Benchmark for LiY2Ti2O5S2 (Immm)

Volume: calculated: DFT (r2SCAN) 13.96 Å³/atom | expt.: 13.95 Å³/atom (diffraction)